DFT results

GW (G₀W₀@PBE) gives rubidium fluoride (Fm-3m) a calculated minimum direct band gap of 9.539 eV. In the lab, it shows a band gap of 10.3 eV (NaCl structure).
PBEsol predicts that HfMoN2 (P-6) has an enthalpy of formation of -1.18 eV per atom.
LDA gives Cd4MgS3Te2 (I4mm) an electronic density of states near the Fermi level (within about 0.2 eV) of 0.135 states/eV per atom.
HSE06@PBE predicts that ZrGeSiN4 (Pm) has a calculated minimum direct band gap of 3.187 eV.
non-SCC DFTB (tight binding) predicts that beta-tridymite silicon(IV) oxide ([0001] axis strained uniaxially by +0.8%) has a ΔE vs. the undeformed cell of 0.679 meV/atom and a uniaxial tensile stress (negative in compression) of 1.690 GPa.
PBE+U+D3(BJ) predicts that Cu2CdSnO4 (C2/m) ((001) biaxial strain, ε = +0.75%) has an atomic volume of 14.5 Å³/atom.
PBEsol predicts that LaBiAl2O6 (I-42m) (uniaxial strain ∥ [100]: +1.5%, transverse dimensions constant) has a ΔE vs. the undeformed cell of 2.372 meV/atom and a uniaxial tensile stress (negative in compression) of 5.095 GPa.
PET-OMat-S (machine-learned potential) predicts that sinoite (disilicon dinitride oxide) ((001) biaxial strain, ε = -2.4%) has a ΔE vs. the undeformed cell of 13.65 meV/atom and a mean in-plane stress σ∥ (positive = tensile) of -6.956 GPa.
PBEsol gives Ta2S5 (Pmm2) an enthalpy of formation of -0.64 eV per atom.
GFN1-xTB (tight binding) predicts that gallium monophosphide ([110]–[001] shear strain: +1.5%) has a ΔE vs. the undeformed cell of 0.758 meV/atom and a tangential stress of 0.734 GPa.
SevenNet-l3i5 (machine-learned potential) gives MnCoPt3Ni3 (P-4m2) a compression modulus of 212 GPa.
PBE gives ScAuP (P-62m) an electronic density of states near the Fermi level (within about 0.2 eV) of 0.863 states/eV per atom.
PBEsol gives CoFe (Cmmm) (under 6 GPa pressure) an atomic volume of 10.7 Å³/atom. As measured, CoFe (Pm-3m) at ambient pressure has a volume of 11.66 Å³/atom (diffraction).
SevenNet-0 (machine-learned potential) predicts that Pb2ZrSnO6 (R3m) has an atomic volume of 14.7 Å³/atom.
PBE predicts that InGaP2 (Cm) has a crystal density of 4.344 g/cm³, an average nearest-neighbor distance of 2.437 angstrom, a lattice parameter a of 15.01 angstrom, a lattice constant b of 4.037 angstrom, a unit-cell edge length c of 7.019 angstrom and a lattice parameter β (conventional cell) of 117.6 degrees.
r²SCAN gives AlB5N4P2 (P3m1) (under 1.5 GPa pressure) a calculated energy band gap of 0.00 eV.